Computed values

compound, space group, case, functional, remark, result, expt.
Al2InNAs2, P3m1, -1% biaxial strain in the (0001) plane, DFT-r2SCAN, -, strain energy 2.476 meV per atom; direction-averaged in-plane stress σ_ip (positive for tension) -1.937 GPa, -
PbOsBe, I4mm, -, RPA@r²SCAN, -, enthalpy of formation 0.34 eV per atom, -
A15 niobium-tin, -, -, DFT-PBEsol, -, average volume per atom 18.1 Å3/atom, volume 18.64 Å³/atom (diffraction)
1T-palladium diselenide, P-3m1, +2% uniaxial strain along [0001], DFT (LDA), -, calculated E_g 0.00 eV, "unstrained PdSe2 (layered pentagonal, Pbca): band gap 0.49 eV (300 K, photoconductor spectral response)"
Al2BaAs2, R-3m, on the lattice of BaGa2As2, DFT-PBEsol, -, DOS within ~0.2 eV of E_F 0.107 states/eV per atom, -
beta-cristobalite silica, I-42d, +4.5% biaxial strain in the (100) plane, DFT-HSE06, doubtful, calculated E_g 6.99 eV, "unstrained SiO2 (amorphous, fused silica): band gap 8.9 eV"
HfPtSSe3, Pm, -, optB88-vdW, -, modulus of rigidity (Hill average) 21.23 GPa; VRH-averaged elastic modulus E 53.67 GPa; ν_H 0.264, -
Y2LuAlS6, R3, -, DFT (LDA), -, enthalpy of formation -1.90 eV per atom, -
Rb2LiMoF6, Fm-3m, on the lattice of K2LiMoF6, LDA (VWN), -, net spin moment 0.30 μB per atom, -
AlPd2Mg6, P-3m1, -, DFT-r2SCAN, -, mass density 3.954 g/cm^3; mean nearest-neighbour (NN) spacing 2.769 Å; cell length a 4.650 Å; cell length c 8.647 Å; average nearest-neighbor distance at the 8-coordinate Al site 2.806 Å, -
Sn3PtS6Se2, P3m1, +1.2% uniaxial strain along [11-20], rVV10, -, minimum optical phonon frequency ω_min at the Γ point (imaginary modes negative) 16.43 cm-1, -
CuAuYMg, F-43m, -, DFT-r2SCAN, doubtful: two programs disagree under PBEsol, ρ(300 K) 25.2 μΩ-cm, -